{"formula": "ordered Ga0.5Al0.5N", "sg": "#156", "case": "uniaxial [1-100] strain of +1%", "xc": "AM05", "effective mass of electrons [m0]": 0.23}
{"formula": "L10 PtFe", "experiment": "volume 13.80 Å³/atom (diffraction)", "xc": "DFT (PBEsol)", "volume [Å3/atom]": 13.6}
{"formula": "TaNbSi2C4", "sg": "P3m1", "case": "P3m1 order with 40% unlike pairs", "xc": "DFT (PBEsol)", "volume [Å3/atom]": 12.2}
{"formula": "ZnIn2SiO6", "sg": "P-6m2", "xc": "MACE-MPA-0 (machine-learned potential)", "bulk modulus B [GPa]": 85}
{"formula": "stannite Cu2HgSiTe4", "xc": "WC", "polycrystalline shear modulus in the Voigt-Reuss-Hill approximation [GPa]": 20.04, "Young's modulus (Voigt–Reuss–Hill average) [GPa]": 53.46, "elastic stiffness c11 [GPa]": 72.42, "elastic stiffness c12 [GPa]": 45.79, "elastic stiffness c13 [GPa]": 45.12, "elastic stiffness c33 [GPa]": 66.25}
{"formula": "Sn3Si3C4Ge2", "sg": "P3m1", "case": "+1% uniaxial strain along [1-100], other dimensions held", "xc": "rev-vdW-DF2", "average nearest-neighbour interatomic distance [Å]": 2.089, "minimum first-shell coordination distance d_min of C [Å]": 1.797, "first-shell C bond distance (max.) [Å]": 2.105}
{"formula": "ordered Hf0.5Ti0.5S2", "sg": "#65", "case": "under biaxial strain of +1.5% in the (001) plane", "xc": "DFT (PBE)", "volume [Å3/atom]": 21.8}
{"formula": "CaMn3Te4", "sg": "#164", "xc": "DFT (PBE)", "remark": "not the ground state", "density [g/cc]": 5.843, "average nearest-neighbour interatomic distance [Å]": 2.907, "unit-cell parameter a [Å]": 4.238, "unit-cell parameter c [Å]": 13.07, "mean distance d_avg of the 8 nearest atoms from the Ca site [Å]": 3.266}
{"formula": "ordered Ge2.5Si0.5N4", "sg": "#216", "case": "under biaxial strain of -2% in the (001) plane", "xc": "PET-MAD-S 1.6+D3(BJ) (machine-learned potential)", "total energy per atom referenced to zero strain [meV per atom]": 11.72, "average in-plane normal stress (+ tensile, − compressive) [GPa]": -10.20}
{"formula": "KMgBi", "sg": "P4/nmm", "xc": "PET-OMAD-S (machine-learned potential)", "volume [Å3/atom]": 32.9}
{"formula": "NiAl7", "sg": "P-6m2", "case": "+2.25% biaxial strain in the (0001) plane", "xc": "BLYP", "electronic density of states near the Fermi level (within about 0.2 eV) [states/eV per atom]": 0.406, "total energy per atom referenced to zero strain [meV per atom]": 4.452, "average in-plane normal stress (+ tensile, − compressive) [GPa]": 1.659}
{"formula": "ordered Zr0.25Ti0.75O2", "sg": "#21", "case": "under biaxial strain of -1.2% in the (100) plane", "xc": "DFT (PBEsol)", "total energy per atom referenced to zero strain [meV per atom]": 2.399, "average in-plane normal stress (+ tensile, − compressive) [GPa]": -2.455}
{"formula": "LiNO3 (lithium nitrate)", "sg": "#160", "xc": "DFT (PBE)", "total (electronic + ionic) dielectric constant": 7.1}
{"formula": "ScAlO3 (scandium aluminate)", "sg": "#155", "xc": "revPBE", "remark": "doubtful", "hole conductivity effective mass (directional harmonic mean) [m0]": 1.242}
{"formula": "VSn3S7Se", "sg": "#156", "xc": "DFT-LDA", "magnetization M [μB/atom]": 0.09}
{"formula": "MoGeO4", "sg": "#119", "case": "under 6 GPa", "xc": "DFT (PBEsol)", "theoretical energy gap [eV]": 0.00}
{"formula": "Pb2TiSnO6", "sg": "#25", "xc": "DFT (PBEsol)", "hole conductivity effective mass (directional harmonic mean) [m0]": 0.562}
{"formula": "BaHfMoO6", "sg": "#216", "xc": "PET-MAD-S 1.6 (machine-learned potential)", "volume [Å3/atom]": 14.3}
{"formula": "RhAg", "sg": "#65", "xc": "MACE-MPA-0 (machine-learned potential)", "volume [Å3/atom]": 16.1}
{"formula": "NiAs-type CrSb", "sg": "P63/mmc", "case": "spins ferromagnetic", "xc": "SCAN", "magnetization M [μB/atom]": 1.54}
{"formula": "GeSi2C3", "sg": "#186", "case": "-2.4% biaxial strain parallel to (11-20), zero out-of-plane strain", "xc": "HSEsol", "theoretical minimum direct band gap [eV]": 4.187}
{"formula": "SnAsGe2", "sg": "#25", "xc": "DFT (PBEsol)", "remark": "doubtful: the k-mesh, or the interpolation on it, may be too coarse", "electronic density of states near the Fermi level (within about 0.2 eV) [states/eV per atom]": 0.392}
{"formula": "TlNb4O5F", "sg": "#123", "xc": "DFT-LDA", "electronic density of states near the Fermi level (within about 0.4 eV) [states/eV per atom]": 0.249}
{"formula": "CaCu5-type lanthanum pentanickel", "case": "under biaxial strain of +0.8% in the (0001) plane", "xc": "DFT (PBEsol)", "electronic density of states near the Fermi level (within about 0.2 eV) [states/eV per atom]": 1.016, "spin polarisation in the vicinity of the Fermi level [%]": -27.61, "maximum site-projected spin moment [μ_B]": 0.353, "total energy per atom referenced to zero strain [meV per atom]": 1.403, "average in-plane normal stress (+ tensile, − compressive) [GPa]": 2.090}
{"formula": "Fe2CoNi", "sg": "#123", "case": "under biaxial strain of +1% in the (100) plane", "xc": "MEAM (force field)", "volume [Å3/atom]": 11.6}
{"formula": "Zr2CN", "sg": "P4/mmm", "xc": "WC", "remark": "doubtful: it includes the strain energy of another functional's geometry", "total energy with respect to the R-3m-ordered phase [meV per atom]": -3.169}
{"formula": "ordered InP0.5Sb0.5", "sg": "#115", "xc": "MACE-MPA-0+D3(BJ) (machine-learned potential)", "bulk modulus B [GPa]": 54}
{"formula": "Pd8In2Se", "sg": "P4/mmm", "case": "+6.75% shear strain between [100] and [001]", "xc": "SevenNet-l3i5 (machine-learned potential)", "total energy per atom referenced to zero strain [meV per atom]": 11.49, "shearing stress [GPa]": 3.292}
{"formula": "ZnMn2O4", "sg": "Imma", "case": "+1% biaxial strain in the (001) plane, other dimensions held", "experiment": "ZnMn2O4 (spinel, I41/amd): band gap 1.7 eV (p-type)", "xc": "DFT-LDA", "remark": "doubtful: the gap is so narrow that the bands may be crossed or inverted", "theoretical energy gap [eV]": 0.02}
{"formula": "CoCuAl2", "sg": "P4/mmm", "xc": "WC", "magnetization M [μB/atom]": 0.11}
{"formula": "cubic BTO", "case": "Pmmm initial structure", "experiment": "BaTiO3 (P4mm): formation enthalpy -394.8 kcal/mol", "xc": "DFT (PBEsol)", "E_f [eV/atom]": -3.22}
{"formula": "ordered W0.5Mo0.5SSe", "sg": "#156", "case": "under biaxial strain of -1% in the (0001) plane", "xc": "PBE+D3(BJ)", "volume [Å3/atom]": 18.2}